First-principles data

PBE run on ordered In₀.₅Ga₀.₂₅Al₀.₂₅As (space group P4̄m2) finished: energy of formation = -0.31 eV/atom
CHGNet 0.3.0 (machine-learned potential) run on spinel MnFe₂O₄ (space group Fd3̄m) finished: volume = 11.7 Å³/atom; vs measured: volume 10.96 Å³/atom (diffraction)
LDA run on Mo₂PtAg (space group Pmm2), +2% [001] uniaxial strain finished: volume = 15.1 Å³/atom
PET-MAD-S 1.6 (machine-learned potential) run on GaAlBN₃ (space group P3m1) finished: bulk modulus = 230 GPa